Sr2SnO4 (Cmce): calculated and measured properties

Band gap. Calculations give 2.84 eV with PBEsol+D3(BJ), 4.60 eV with r2SCANh+SOC, 2.90 eV with LDA, 4.61 eV with HSE06, 3.76 eV with r2SCAN+D3(BJ), 4.87 eV with B3PW91, 4.60 eV with r2SCANh, 5.25 eV with G0W0 with spin-orbit coupling, 5.32 eV with PBE0, 3.67 eV with r²SCAN, 2.93 eV with PBEsol, 5.24 eV with GW (G0W0 from r2SCAN), 3.02 eV with TM and 3.99 eV with LAK. Measurements give 4.6 eV (optical gap, roughly, at an unstated temperature, by optical absorption).